| formula | space group | system | theory | remark | E_vac − E_CBM [eV] | measured |
|---|---|---|---|---|---|---|
| HfSe2 | - | free-standing 2D crystal, at an in-plane biaxial strain of +1% | HSE06 | - | 4.77 | - |
| trigonal YbMg2Sb2 | P-3m1 | (0001) surface plane, thickness t = 7.4 Å | HSE03 | 4f levels left out | 2.32 | - |
| monoclinic ordered SnS0.5Se1.5 | P21/m | free-standing 2D crystal, 2-layer stack | PBE0@PBE | - | 4.69 | - |
| alpha-GeSe | - | free-standing 2D crystal, 4-layer stack | r2SCAN+rVV10 | - | 3.73 | GeSe (Pnma): electron affinity = 4.27 eV (ionisation energy less the band gap) |
| Bi2OS2 | - | free-standing 2D crystal | PBEsol+D3(BJ) | - | 3.42 | - |
| rhombohedral GeBi2Te4 | R3m | free-standing 2D crystal, 1L | r²SCAN | doubtful | 4.11 | - |
| trigonal ordered Si0.5Ge0.25Sn0.25 | P3m1 | (11-20) surface plane, 6.2 Å thick hydrogen-passivated film | HSEsol | - | 2.84 | - |
| WSeTe | P63mc | sheet, 3 layers | HSE06@PBE | doubtful: the step to a band edge, which was taken from another method's bands, may not hold here | 4.72 | - |
| InSb | - | (110) surface plane, thickness t = 6.9 Å | vdW-DF-C09 | - | 4.26 | electron affinity = 4.59 eV (single crystal, (110) face, photoelectric threshold minus gap) |
| alpha-CuInSe2 | - | (110) surface plane, thickness t = 8.3 Å | PBE | - | 4.41 | CuInSe2 (chalcopyrite, I-42d): electron affinity = 4.6 eV (p-type) |
| rhombohedral BiSbBr6 | R3 | free-standing 2D crystal, 1L | LDA | - | 4.56 | - |
| orthorhombic In2GaSb3 | Imm2 | (010) surface plane, thickness t = 6.8 Å | HSE03 | - | 4.30 | - |
| Zn2SSe | R3m | (11-20) surface, 5.8 Å film | PBE | - | 3.60 | - |
| Sb2SeTe2 | R3m | sheet, 2 layers | RPBE+D3(BJ) | doubtful | 3.98 | - |
| Al2BAs3 | P3m1 | (11-20) surface, 9.5 Å film | PBEsol | - | 4.50 | - |
| hexagonal ScAl2P3 | P-6m2 | (11-20) surface plane, thickness t = 3.6 Å | PBE | - | 4.60 | - |